Calculated properties

| Crystal | Space group | System | Functional | Remark | Result | measured |
|---|---|---|---|---|---|---|
| gaseous W(CO)3(N2) | - | name: tricarbonyl(dinitrogen)tungsten | ωB97X-D3(BJ) | - | distance from the W centre to the nearest ligand C atom 1.921 angstrom; longest center-to-ligand W–C distance 1.987 angstrom; r(W-N) (center to ligand) 2.142 angstrom; smallest ∠(C–W–C) 86 degrees; widest C–W–C angle 87 degrees; narrowest C–W–N angle 94 degrees | - |
| alpha-AlF3 (01-12) slab with one surplus AlF3 formula unit on the surface | - | reaction Al* + F* + CH4(g) → Al(CH3)* + HF(g) at the added Al atom (originally bonded to 5 F), 1.92 nm² supercell | r2SCAN+rVV10 | not checked against measurements | reaction energy for uptake of the ligand 1.87 eV | - |
| H-transfer step from adsorbed CHOH to the Ru(10-11) surface, CHOH* → COH* + H* | - | - | r2SCAN+rVV10//rev-vdW-DF2 | the same calculation in rev-vdW-DF2 missed its lab check | barrier height from the adsorbed reactant to the transition state 0.05 eV | - |
| ring-C6 adsorbed on Si-terminated IrSi(011) (axes b < a < c) | - | ring-C6: a ring of bare carbon atoms | rev-vdW-DF2 | - | q_Bader(ads) -2.21 e; work function shift on adsorption at 1 adsorbate per 1.57 nm² 0.09 eV; highest harmonic vibrational frequency of the adsorbate 1312 cm-1 | - |
| gaseous GaMe(NMe2)2 | - | name: bis(dimethylamido)(methyl)gallium | ωB97M-V//ωB97X-D3(BJ) | the ion is at best metastable | Ga 4p character of the excess-electron orbital in the relaxed anion 42 %; Ga 4s character of the excess-electron orbital in the relaxed anion 18 %; N 2p character of the excess-electron orbital in the relaxed anion 14 %; C 2p character of the excess-electron orbital in the relaxed anion 6 %; H 1s character of the excess-electron orbital in the relaxed anion 6 %; proportion of the additional electron's orbital in the relaxed negative ion not described by the free atoms' occupied shells 10 % | - |
| gaseous Ni(NH2) | - | name: amidonickel | CCSD(T)//ωB97X-D3(BJ) | not checked against measurements; a ground state's spin is unsure; an electronic state is unsure; spin-contaminated | negative-ion vertical detachment energy 0.97 eV | - |
| Si–Si bond cleavage in the silicon cluster model SiH2(SiH3)-SiH3 by OH⁻ in the presence of N(CH3)4⁺ in aqueous solution | - | 3 extra explicit H2O, [preassociated etchant] = 1 M, associative mechanism | ωB97M-V/C-PCM//B3LYP-D4 | this method missed its lab check | complexation free energy at 25 °C (reactant complex minus separated reactants) 40.2 kJ mol⁻¹; Gibbs energy of activation Δ‡G for TS1 measured from the isolated reactants (formation of the Si-O bond, 25 °C) 36.1 kJ mol⁻¹; ΔG for forming the first intermediate, an adduct, from the separate reactants at 25 °C 16.4 kJ mol⁻¹; free energy of intermediate 2, with the bond cleaved and a new group on the centre, relative to the isolated reactants at 25 °C 22.8 kJ mol⁻¹; Gibbs free energy of the product complex relative to the separated reactants at 25 °C -80.6 kJ mol⁻¹ | - |
| otherwise clean Ge(001)-2×1 at ε∥ = −1.5% | - | reaction Cl* + H* → HCl(g) (recombinative desorption) at the two atoms of one dimer (Ge-Cl and Ge-H), 2.48 nm² supercell | r2SCAN+rVV10 | not checked against measurements | ΔE_rxn (separated products) 1.93 eV; reaction energy ΔE before by-product desorption, products adsorbed 1.61 eV; energy cost of desorbing the gaseous product from the surface 0.32 eV | - |
| reaction 1/2 [RhCl(PF3)2]2(g) + 1/4 Si2H6(g) → Rh(s) + 2 PF3(g) + 1/2 SiCl2(g) + 3/4 H2(g) | - | - | CCSD(T) with measured sublimation enthalpies | - | enthalpy of reaction at 298 K 0.87 eV | - |
| reaction 2 NiCp2(g) + SiCl4(g) + 4 H2(g) → Ni2Si(s) + 4 CpH(g) + 4 HCl(g) | - | - | ωB97M(2) with measured sublimation enthalpies and rev-vdW-DF2's formation energy of the solid | the same calculation in ωB97M-V missed its lab check | enthalpy of reaction at 298 K 1.67 eV | - |
| interstitial H in amorphous In-Ga-Zn oxide (In:Ga:Zn = 3:1:1) | - | 30 sampled sites that can trap electrons, Fermi level at the conduction band minimum | HSE06 (relaxed in HSE06) | a learned potential made the glass | fraction of sites with thermodynamically stable charge state +1 100 % | - |
| gas-phase dissociation InMe(OH)2⁺ → InMe(OH)⁺ + OH | - | - | ωB97M-V//ωB97X-D3(BJ) | not checked against measurements | dissociation energy (T = 0 K) 0.86 eV | - |
| zinc-blende SiC | - | Mo(C) defect | HSE06 | - | maximum stable charge state 2 e; lowest stable charge state 0.00 e | - |
| amorphous InGaZnO4 | - | Zn atom (bonded to 4 O at 1.85 to 2.17 Å), defect-free, quenched sample 7 | HSE06 on r2SCAN geometries | such values missed their lab check; a learned potential made the glass; the sign means little, as η is near 1 | electric quadrupole interaction constant C_Q(⁶⁷Zn) -37.4 MHz | - |
| bulk Ge (Fd-3m) containing Bi_Ge defects at a site fraction of 1.56% (6.8×10²⁰ cm⁻³) | - | periodically repeated neutral dopants, lattice constants fixed at the undoped r2SCAN values, no SOC, L-point conduction band edge | HSE06 on r2SCAN geometries | not checked against measurements; the band edge that is followed isn't the host's outermost in this method | calculated undoped band-gap energy Eg0 0.734 eV | - |
| clean Mo(110) | - | (dimethylamino)trimethylsilane adsorbed, supercell area 1.12 nm², p_gas = 10 Pa | transition-state theory on optB88-vdW//r2SCAN+rVV10 | not checked against measurements | log10 of the equilibrium fractional coverage of the molecular (non-dissociated) precursor state at 250 °C, ignoring its reactions -3.6 | - |
| Zr(NEtMe)4 adsorbed on Si(100)-(2×1), with one Cl on each dimer atom | - | coverage 0.42 per nm², intact | rev-vdW-DF2//r2SCAN+rVV10 | not checked against measurements; the gap nearly closes, so it's sensitive to the cell and method | energy of adsorption, negative when adsorption is favorable -0.59 eV | - |
| clean Cu(111) | - | reaction [C4H9O3P]H* + Ru(EtCp)2 → [C4H9O3P]Ru(EtCp)* + EtCpH (Ru(EtCp)2 = bis(ethylcyclopentadienyl)ruthenium) at a full inhibitor layer of butylphosphonic acid (bound by BuPO3H2 → PC4H10O3* + ½ H2; 5.4 per nm²), less one molecule per cell,, surface cell area 1.48 nm² | rev-vdW-DF2//r2SCAN+rVV10 | not checked against measurements; the reference layer relaxed to a lower form | E(adsorbed products) − E(separated reactants) 1.99 eV; ΔE, separated reactants → separated products 2.85 eV | - |
| amorphous 1:1:4 indium-gallium-zinc oxide | - | Zn atom (neighbours O at 1.90, 1.93, 1.96 and 2.07 Å; nearest metal Zn at 3.05 Å; 3.33 Å from the defect) at interstitial H (charge 0; as H on metal; nearest metals Zn at 1.8 Å, Zn at 1.8 Å, Ga at 3.1 Å, In at 3.1 Å and Zn at 3.2 Å) | r2SCAN | a learned potential made the glass; the structure isn't a minimum in HSE06; the isotropic part lacks core polarization; this form is never the stable one in HSE06 | ⁶⁷Zn isotropic hf coupling -4.7 MHz; principal ⁶⁷Zn hyperfine coupling constant of smallest magnitude -4.0 MHz; intermediate-magnitude ⁶⁷Zn A-tensor principal component -4.8 MHz; largest-magnitude principal value of the ⁶⁷Zn hyperfine tensor -5.4 MHz | - |
| isolated neutral Cl–La diatomic system | - | lowest state found, referenced to the free atoms | scalar-relativistic PBE0 | not checked against measurements | interaction energy at a separation of 0.25 Å 9841.9 eV; interaction energy at a separation of 0.3 Å 6439.3 eV; interaction energy at a separation of 0.35 Å 4330.6 eV; interaction energy at a separation of 0.4 Å 3037.2 eV; interaction energy at a separation of 0.45 Å 2206.5 eV; interaction energy at a separation of 0.5 Å 1647.0 eV | - |
| free-standing (100) slab of nonpolar orthorhombic (Pbcn) ZrO2 with 6 cation layers | - | Miller indices referred to a 5.0 × 5.6 × 5.2 Å cell, 1 H2O adsorbed per 29 Å² surface cell on each side | r2SCAN+rVV10 | not checked against measurements; the Pbcn crystal isn't quite a minimum; sensitive to the arrangement of H; the k-mesh can miss a band edge | mean electron affinity χ of the two faces, referenced to the bulk conduction band minimum 2.17 eV | - |
| asymmetric 52.2° grain boundary (5 -11 3)/(-5 -9 7) (Σ31) in CsCl-type IrAl | - | - | PBEsol | not checked against measurements; may depend on the cell's size | GBE 1.49 J m⁻² | - |
| perovskite-phase CaTiO3 | - | (001) epilayer, in-plane strain ε∥ = -1%, space group Pm | PBEsol | not checked against measurements | lowest zone-center optical phonon frequency of the 20-atom cell without LO-TO splitting 113 cm-1; ω_max(Γ) (optical modes, 20-atom cell, no LO-TO splitting) 810 cm-1 | - |
| amorphous 2:1:2 indium-gallium-zinc oxide | - | O atom (bonded to 1 In, 1 Ga and 1 Zn at 1.82 to 2.19 Å), quenched structure 1, no defects | r2SCAN | such values missed their lab check; a learned potential made the glass | nuclear quadrupole coupling constant C_Q of ¹⁷O -3.54 MHz; electric field gradient asymmetry parameter 0.46 | - |
| amorphous 2:1:3 indium-gallium-zinc oxide | - | Zn atom (bonded to 5 O; 2.15 Å from the defect) at an O vacancy holding two H (charge +2; as one H on metal and a hydroxyl; the missing O was bonded to 1 In and 3 Zn; nearest metals Zn at 1.7 Å, Zn at 2.2 Å, Zn at 2.2 Å, In at 2.5 Å and Zn at 3.0 Å) | LAK on r2SCAN geometries | such values missed their lab check; a learned potential made the glass | electric quadrupole interaction constant C_Q(⁶⁷Zn) -24.4 MHz | - |
| L10 PtZn | P4/mmm | - | r2SCAN | - | lattice parameter a 2.8535 angstrom; lattice constant c 3.4755 angstrom | a = 2.864, c = 3.51 Å (diffraction) |
| free-standing (100) slab of monoclinic (P21/c) HfO2 with 6 cation layers | - | bare slab subjected to a biaxial strain of -3% | r2SCAN+rVV10 | not checked against measurements | surface formation energy (mean of both faces, relative to the equally strained crystal) 2.31 J m⁻²; total energy referenced to the zero-strain bulk monoclinic phase (space group P21/c) 693.8 meV per cation; energy of the equally strained parent crystal relative to the unstrained bulk monoclinic (P21/c) phase 79.4 meV per cation; magnitude of the vacuum-level offset between the two faces 0.00 eV | - |
| elementary step NH3(ads) + I(ads) → NH2(ads) + HI(ads) on the Si-terminated (10-12) surface of NbSi2 | - | - | rev-vdW-DF2 | - | N-H bond length in the transition state (breaking bond) 1.63 angstrom; forming H-I bond distance at the TS 1.77 angstrom; imaginary frequency of the transition state (magnitude, rigid slab) 500 cm-1; net Bader charge of the adsorbate at the transition state -0.65 e; ΔZPE‡ (forward) -0.20 eV | - |
| pseudomorphic Ru overlayer on Ta(110) | - | - | r2SCAN+rVV10 | this method missed its lab check on wetting | ΔEf (ML 1) per atom vs. unstrained bulk metal, negative for wetting -0.23 eV; layer 2 addition energy per atom, relative to the equilibrium bulk metal 0.88 eV; layer 3 addition energy per atom, relative to the equilibrium bulk metal 0.40 eV; γ(1 ML/substrate) − γ(bare substrate), with μ_metal = E_bulk -0.48 J m⁻²; −E_ads per atom for the first monolayer, relative to free atoms (positive = bound) 6.90 eV; energy per film atom to move the first monolayer from on top of the substrate to just below its top layer 0.01 eV | - |
| clean Pd(111) | - | etch step CHF3(g) → CHF2 (on 1 Pd) + F (on 3 Pd) (CHF3 breaking its C-F bond), 1.05 nm² supercell | RPBE//r2SCAN+rVV10 | not checked against measurements; its electronic state is in doubt | binding energy of the reactant on the surface before reaction (negative if bound) 0.22 eV; ΔE from the separated reactants to the product 1.30 eV | - |
| Si(OEt)4 adsorbed on bare bixbyite Y2O3(111) | - | coverage 0.52 per nm², intact | r2SCAN+rVV10 | not checked against measurements | energy of adsorption, negative when adsorption is favorable -3.00 eV | - |
| SrTiO3 in the amorphous state | - | reaction Ti-O + H2O → Ti-OH + H-O of one molecule with one Ti-O bond, attack at Ti 5-fold coordinated by O, leaving O linked to 2 Ti and 1 Sr at 103° and 121° to the reacting bond, one 1.96 Å bond chosen for low product energy | r2SCAN+rVV10 | a learned potential made the glass; other bonds change too | change in zero-point energy on forming the prereaction complex from the gas-phase molecule and the empty glass 0.12 eV | - |